Compound & Space group & Case & Functional & Remark & Result & experimental value \\
\hline
CaCuGa & Pnma & - & DFT (PBEsol) & - & shear modulus 30 GPa; Young's modulus 79 GPa & - \\
tetragonal SrLaAlO$_4$ & I4mm & - & DFT (r2SCAN) & - & net moment 0.00 μB/atom & - \\
Ca4SnAs4 & P-421c & - & r2SCAN+rVV10 & - & energy of formation -1.09 eV/atom & - \\
Cr2VO5 & Cmcm & (100) surface & DFT (r2SCAN) & - & surface energy 1.10 J/m2 & - \\
hexagonal Ta$_{16}$CuGe$_4$C$_8$Se$_8$ & P6$_3$/mmc & - & DFT (r2SCAN) & - & bulk modulus 116 GPa & - \\
Zn2PdO4 & P4122 & - & the study of doping limits (r2SCAN, against HSE06's band edges) & - & p-type doping limit above the valence-band top 1.32 eV; n-type doping limit below the conduction-band bottom 0.33 eV & - \\
monoclinic LaNbO$_4$ & P2$_1$/c & - & hybrid DFT (HSE06) & - & theoretical band gap 4.73 eV & LaNbO4 (monoclinic fergusonite, C2/c): band gap 4.35 eV (powder, UV-vis diffuse reflectance) \\
CuIn2Al2F15 & P-1 & - & r2SCAN+rVV10 & - & largest atomic moment 1.21 μB; lead of parallel spins over the best other order -57 meV per magnetic atom & - \\
FeCo2Be & Fm-3m & - & DFT (r2SCAN) & - & density 7.55 g/cm³; energy above competing phases 54 meV/atom; cohesive energy 4.63 eV/atom; states at Fermi level 0.63 per eV per atom & - \\
orthorhombic ordered Cd$_{0.2}$Zn$_{0.8}$O & Pna2$_1$ & - & hybrid DFT (HSE06) & - & volume 12.7 Å³/atom & - \\
tetragonal BaSc$_5$Ru$_4$ & P4/nmm & - & DFT (r2SCAN) & - & energy of formation -0.46 eV/atom & - \\
η2-CuAl & - & (11$\bar{2}$) slab & DFT (r2SCAN) & - & surface energy 1.43 J/m2 & - \\
tetragonal LuPa$_3$N$_4$ & P4/nmm & - & DFT (r2SCAN) & - & volume 14.7 Å³/atom & - \\
cubic Ni$_2$Zn$_3$Si & Fd$\bar{3}$m & - & DFT (r2SCAN) & - & density 7.64 g/cm³; energy above competing phases -22 meV/atom; cohesive energy 3.38 eV/atom; states at Fermi level 0.28 per eV per atom & - \\
monoclinic Mg$_3$WO$_6$ & P2$_1$/c & - & hybrid DFT (HSE06) & - & volume 10.2 Å³/atom & - \\
orthorhombic InO(OH) & Pmn2$_1$ & - & hybrid DFT (HSE06) & - & net moment 0.00 μB/atom & - \\
tetragonal CsIn$_8$As$_7$Te$_2$ & P$\bar{4}$m2 & (001) slab & DFT (r2SCAN) & - & surface energy 0.26 J/m2 & - \\
rhombohedral KScS$_2$ & R$\bar{3}$m & - & DFT (r2SCAN) & - & shear modulus 35 GPa; Young's modulus 86 GPa & - \\
orthorhombic Ba$_3$Sr$_4$O$_7$ & Immm & - & DFT (r2SCAN) & - & net moment 0.00 μB/atom & - \\
tetragonal ordered Hf$_{0.5}$Zr$_{0.5}$Fe$_2$Si & P4/mmm & (201) slab, non-spin-polarized & DFT (PBEsol) & may be polar & surface energy 2.89 J/m2 & - \\
orthorhombic Li$_3$MgSiN$_3$ & Pbca & carbon on the nitrogen site (C$_\text{N}$) & r2SCAN, against HSE06's band edges & - & defect's donor level, below the conduction-band bottom 3.40 eV; dopant acceptor level above the valence-band top 1.80 eV; defect's deepest level, from the nearer band edge 1.80 eV & - \\
rhombohedral FeIr(BO$_3$)$_2$ & R$\bar{3}$ & - & r2SCAN+U & - & largest atomic moment 4.02 μB; magnetisation 0.00 T; lead of parallel spins over the best other order -4 meV per magnetic atom & - \\
rhombohedral Na$_3$Ru$_4$O$_{12}$ & R$\bar{3}$ & - & DFT (r2SCAN) & - & bulk modulus 74 GPa & - \\
tetragonal Li$_3$Cu$_2$Al$_5$S$_{10}$ & I$\bar{4}$2d & - & DFT (r2SCAN) & - & electrons' distance to the next band at their edge 0.29 eV; holes' least distance to the next band, among the states near their edge 0.00 eV; hole mass in the lightest direction 4.08 mₑ; distance from the holes' edge to the other spin's 0.00 eV; holes' distance to the next band at their edge 0.07 eV & - \\